DFT results

| compound | space group | case | functional | remark | result | observed |
|---|---|---|---|---|---|---|
| monoclinic HfTaS₂Se₂ | C2/m, No. 12 | P(S), 1-in-12 replacement | HSE06+D3(BJ) | - | substitutional energy 1.6 eV | - |
| monoclinic Ge₃SSeTe(010) surface | Cm, No. 8 | thickness t = 7.9 Å | DFT (LDA) | doubtful: it includes the strain energy of another functional's geometry | γ_surf 0.4 J/m^2 | - |
| Mg4ZrZn5 | P4/mmm | - | r2SCAN+D3(BJ) | doubtful: it includes the strain energy of another functional's geometry | heat of formation -0.1 eV per atom | - |
| rhombohedral Pd₂AgSn₄(101̄1) surface | R3̄m, No. 166 | thickness t = 7.5 Å | DFT-r2SCAN | - | workfunction 4.4 eV | - |
| orthorhombic ThTlAuSeS₂ | Cmcm, No. 63 | - | TM | doubtful | CBM effective mass 0.82 m_e | - |
| Co2Pt | I4/mmm | neutral Co vacancy, 27-atom cell, Pt-rich | SevenNet-0 (machine-learned potential) | - | formation energy E_f 0.7 eV | - |
| monoclinic Sn₃Ge₄(001) surface | C2/m, No. 12 | H-capped slab of thickness 12.8 Å | DFT-PBEsol | - | γ (relative to bulk and molecular H₂) 0.465 J/m^2 | - |
| Sc2Cu2In | P4/mbm | (101) surface, 12.3 Å film | DFT-r2SCAN | - | DOS near E_F (about ±0.2 eV) 0.746 states/eV per atom | - |
| tetragonal YPtZnAl₂ | I4mm, No. 107 | - | DFT-PBEsol | - | lowest optical phonon frequency at Γ (imaginary shown as negative) 85.48 1/cm | - |
| orthorhombic Ru₃RhAl₈ | Immm, No. 71 | - | SevenNet-l3i5 (machine-learned potential) | - | mean atomic volume 14 A^3/atom | - |
| tetragonal Mn₂Fe₃Ni₃ | P4mm, No. 99 | Pd(Ni) (next to 4 Fe, 4 Mn and 4 Ni), 1-in-12 replacement | PET-OMat-S (machine-learned potential) | - | substitutional energy 0.1 eV | - |
| Au3Cu | Pm-3m | (311) surface, 7.2 Å film | WC | doubtful: it includes the strain energy of another functional's geometry | γ_surf 1.6 J/m^2 | - |
| trigonal Co₃AuSn₂(101̄0) surface | P3̄m1, No. 164 | thickness t = 7.5 Å | r2SCAN+rVV10 | - | workfunction 4.7 eV | - |
| trigonal PbMn₂Cl₆(101̄1) surface | P3̄1m, No. 162 | thickness t = 12.4 Å | DFT-HSE06 | - | computed energy gap 4.1 eV | - |
| monoclinic V₃Si₅Ge | C2, No. 5 | - | DFT-PBEsol | - | heat of formation -0.5 eV per atom | - |
| B1 AlN | - | Ge(N), 1-in-27 replacement | DFT-PBEsol | doubtful | net μ_spin per cell 0.407 μ_B; largest local magnetic moment (spin contribution) 0.066 μ_B | - |
| monoclinic Ge₆SSeTe₄ | Pm, No. 6 | V(Ge)× (next to 2 S, 2 Se and 2 Te), 24-atom cell, μ_i = μ_i(pure element) | PET-OMAD-S (machine-learned potential) | - | formation energy E_f 0.0 eV | - |
| tetragonal VNi₅In | P4/mmm, No. 123 | In(V)×, 28 atoms/cell | DFT-r2SCAN | - | average outward movement of the atoms coordinating the defect site 0.086 angstrom; largest displacement of a host atom 0.096 angstrom | - |
| monoclinic Cd₃AlGa₂As₃Se₃ | Cm, No. 8 | - | DFT-HSE06 | - | harmonic average of the effective mass of holes over crystal directions 0.183 m_e; E_mix (ref. CdAlAsSe and CdGaAsSe, both R3m) 0.938 meV per atom | - |
| CdZnSSe | Pmn21 | (100) surface, 6.1 Å film | DFT-HSE06 | - | computed minimum vertical band gap 3.027 eV | Cd0.5Zn0.5S0.5Se0.5 (wurtzite, P63mc): band gap 2.45 eV (film, 300 K, optical transmission) |
| trigonal VInSbF₆ | P3, No. 143 | Vac(F)× (2-fold site), 27 atoms/cell | DFT-HSE06 | - | computed largest energy gap near the Fermi level 1.431 eV; computed HOMO-LUMO energy gap ΔE_HL 0.156 eV; net μ_spin per cell 8 μ_B; largest local magnetic moment (spin contribution) 2.376 μ_B | - |
| orthorhombic In₅Al | Fmmm, No. 69 | Ge(Al), 1-in-4 replacement | N12 | doubtful: it includes the strain energy of another functional's geometry | substitutional energy 0.0 eV | - |
| orthorhombic NbW₃ | Immm, No. 71 | - | DFT-HSE06 | - | computed energy gap 0.0 eV | - |
| rhombohedral Pt₂Cu₃Al₂ | R3m, No. 160 | V(Al)× (next to 6 Al and 6 Cu), 28 atoms/cell | DFT-PBEsol | - | DOS near E_F (about ±0.4 eV) 0.417 states/eV per atom | - |
| rhombohedral Sr₂PdAl(112̄0) surface | R3m, No. 160 | thickness t = 4.4 Å | DFT-PBEsol | - | γ_surf 0.6 J/m^2 | - |
| monoclinic In₃Ga₅Al₂P₆As₄ | C2, No. 5 | - | DFT-HSE06 | - | D_calc 4.476 g/cm3; mean distance to the closest neighbouring atom 2.430 angstrom; a-axis lattice constant 5.668 angstrom; cell parameter along the b axis 28.46 angstrom; length of lattice vector c 5.668 angstrom; cell angle beta (conventional cell) 90.08 ° | - |
| CsCl-type FeSi | - | Ir(Si), 1-in-16 replacement | DFT-PBEsol | - | DOS near E_F (about ±0.4 eV) 0.612 states/eV per atom | - |
| monoclinic Sr₆SeTe₅(010) surface | C2/m, No. 12 | thickness t = 20.8 Å | DFT-r2SCAN | - | γ_surf 0.6 J/m^2 | - |
| triclinic Ge₈SnSe₇ | P1, No. 1 | well-separated dopants | r2SCAN+rVV10 | doubtful | pair interaction energy (negative = attractive) -0.211 eV | - |
| tetragonal Sc₃Ru₂Cu(110) surface | P4/mmm, No. 123 | thickness t = 6.8 Å | DFT-r2SCAN | doubtful | DOS near E_F (about ±0.2 eV) 0.842 states/eV per atom | - |
| Mg₂HfZn₃ | - | (101) slab, around 12 Å thick, {310} surface in the parent cubic setting, substitutional In on the outermost Mg sites | DFT-r2SCAN | - | DOS near E_F (about ±0.2 eV) 0.506 states/eV per atom | - |
| monoclinic PbCdSn₂Te₄(010) surface | C2/m, No. 12 | thickness t = 6.6 Å | r2SCAN+rVV10 | doubtful | workfunction 4.5 eV | - |